Calculated properties

zinc-blende InP (space group F-43m), +2% biaxial strain in the (001) plane / Vashishta (force field) / lowest optical phonon at the zone centre (negative if imaginary) 304.3 cm⁻¹
CuBiSrS₃ (space group Cmcm) / MACE-MPA-0 (machine-learned potential) / lowest optical phonon at the zone centre (negative if imaginary) 25.05 cm⁻¹
ZnFe₂LiAs₂ (space group P4mm), uniaxial strain ε = -1% along [001] / MACE-MPA-0 (machine-learned potential) / lowest optical phonon at the zone centre (negative if imaginary) 100.7 cm⁻¹
2H-gallium monophosphide, (0001) biaxial strain, ε∥ = +1.5%, ε⊥ = 0 / r2SCAN / lowest optical phonon at the zone centre (negative if imaginary) 82.82 cm⁻¹ / mean electronic relative permittivity 9.325 / long-wavelength refractive index (mean over directions) 3.054; vs experimental value: unstrained GaP (F-43m): refractive index 3.2 (298 K); unstrained GaP (zincblende, F-43m): electronic permittivity 9 (298 K)
rock-salt TiN (space group Fm-3m), -2% uniaxial strain along [001] / LDA / lowest optical phonon at the zone centre (negative if imaginary) 542.2 cm⁻¹
SnSi₃O₈ (space group Fmm2) / MACE-MPA-0 (machine-learned potential) / lowest optical phonon at the zone centre (negative if imaginary) -136.5 cm⁻¹
GeSi₃ (space group P4̄m2), biaxial ε∥ = -1.5%, (001) plane / PBEsol / lowest optical phonon at the zone centre (negative if imaginary) 110.2 cm⁻¹
Zn₂STe (space group R3m), uniaxial strain ε = +0.75% along [0001] / MACE-MPA-0 (machine-learned potential) / lowest optical phonon at the zone centre (negative if imaginary) 51.99 cm⁻¹
LiInSe (space group C2/m) / MACE-MPA-0 (machine-learned potential) / lowest optical phonon at the zone centre (negative if imaginary) -166.5 cm⁻¹
PbFCl-type zirconium oxide sulfide, (001) biaxial strain, ε∥ = +2%, ε⊥ = 0 / LDA / lowest optical phonon at the zone centre (negative if imaginary) 166.0 cm⁻¹
C (space group Fd-3m), +4.5% uniaxial strain along [001], other dimensions held / PBEsol / lowest optical phonon at the zone centre (negative if imaginary) 1225 cm⁻¹ / mean electronic relative permittivity 5.886 / long-wavelength refractive index (mean over directions) 2.426 / birefringence (extraordinary less ordinary index) 0.106; vs experimental value: unstrained C (diamond, Fd-3m): electronic permittivity 5.7 (square of refractive index), refractive index 2.417 (visible light); unstrained C (graphite, P63/mmc): size of the birefringence 0.5 (single crystal)
TiSnPb₂O₆ (space group R3m), biaxial ε∥ = +1%, (0001) plane / PBE / lowest optical phonon at the zone centre (negative if imaginary) -87.70 cm⁻¹ / mean electronic relative permittivity 6.644 / long-wavelength refractive index (mean over directions) 2.578 / birefringence (extraordinary less ordinary index) -0.050
1T-titanium(IV) selenide, biaxial ε∥ = -0.8%, (0001) plane / rev-vdW-DF2 / lowest optical phonon at the zone centre (negative if imaginary) 138.5 cm⁻¹
Zn₃V (space group Pm3̄m), (001) biaxial strain, ε∥ = -4.5%, ε⊥ = 0 / WC / lowest optical phonon at the zone centre (negative if imaginary) 185.9 cm⁻¹
CuAg₃Cl₂Br₂ (space group R3̄m) / PET-OMAD-S (machine-learned potential) / lowest optical phonon at the zone centre (negative if imaginary) 25.70 cm⁻¹
TiSeTe, sheet / PBEsol / lowest optical phonon at the zone centre (negative if imaginary) 72.07 cm⁻¹
SnIn₂ (space group Fm3̄m), keeping the Mg₂Sn lattice / PET-OMAD-S (machine-learned potential) / lowest optical phonon at the zone centre (negative if imaginary) 113.8 cm⁻¹
Sn₂LuKO₆ (space group Amm2) / SevenNet-l3i5 (machine-learned potential) / lowest optical phonon at the zone centre (negative if imaginary) -40.45 cm⁻¹
Mg3Sb2 (space group P-3m1), -3% biaxial strain in the (10-10) plane / PW91 / lowest optical phonon at the zone centre (negative if imaginary) 74.13 cm⁻¹
BaGeCO (space group P3m1) / MACE-MPA-0+D3(BJ) (machine-learned potential) / lowest optical phonon at the zone centre (negative if imaginary) 81.89 cm⁻¹
Sc₂YN₃ (space group P3̄m1), (0001) biaxial strain, ε∥ = -2.4%, ε⊥ = 0 / PBE / lowest optical phonon at the zone centre (negative if imaginary) 155.3 cm⁻¹
ZnMgO₂ (space group P4̄m2), (001) biaxial strain, ε∥ = +1%, ε⊥ = 0 / LDA / lowest optical phonon at the zone centre (negative if imaginary) 186.2 cm⁻¹
Cu₂PdO₄ (space group I4₁/a) / PET-MAD-S 1.6 (machine-learned potential) / lowest optical phonon at the zone centre (negative if imaginary) 122.6 cm⁻¹
Ga₂TeSe, sheet, under an in-plane biaxial strain of +2% / revPBE / lowest optical phonon at the zone centre (negative if imaginary) 44.70 cm⁻¹
Ge₃Si (space group P4̄m2), +3% shear, axes [100] and [001] / PBE / lowest optical phonon at the zone centre (negative if imaginary) 85.01 cm⁻¹
WMoS₄ (space group P6̄m2), biaxial ε∥ = -1%, (0001) plane / LDA / lowest optical phonon at the zone centre (negative if imaginary) 33.26 cm⁻¹
ZrVMo2 (space group P2/m) / r2SCAN / lowest optical phonon at the zone centre (negative if imaginary) 135.1 cm⁻¹
8H-ZnS (space group P63mc) / r2SCAN / lowest optical phonon at the zone centre (negative if imaginary) 33.79 cm⁻¹ / mean electronic relative permittivity 5.424 / long-wavelength refractive index (mean over directions) 2.329 / birefringence (extraordinary less ordinary index) 0.006; vs experimental value: ZnS (F-43m): electronic permittivity 5.13; ZnS (phase not stated): refractive index 2.4 (Ag-activated); ZnS (wurtzite, P63mc): size of the birefringence 0.004 (single crystal, at 1400 nm)
NbBi (space group I41md), +1.6% biaxial strain in the (001) plane, other dimensions held / PET-MAD-S 1.6 (machine-learned potential) / lowest optical phonon at the zone centre (negative if imaginary) 90.79 cm⁻¹
rhombohedral LaAlO3 (space group R-3c) / PBE / lowest optical phonon at the zone centre (negative if imaginary) 27.09 cm⁻¹ / mean electronic relative permittivity 4.703; vs experimental value: electronic permittivity 4.51 (perovskite, single crystal, FTIR reflectivity with factorized TO-LO fit)
Pb₃Sr (space group Pm3̄m) / SevenNet-0 (machine-learned potential) / lowest optical phonon at the zone centre (negative if imaginary) 17.64 cm⁻¹
ZrHf₆C₄N₃ (space group R3m) / PET-OMat-S (machine-learned potential) / lowest optical phonon at the zone centre (negative if imaginary) 59.45 cm⁻¹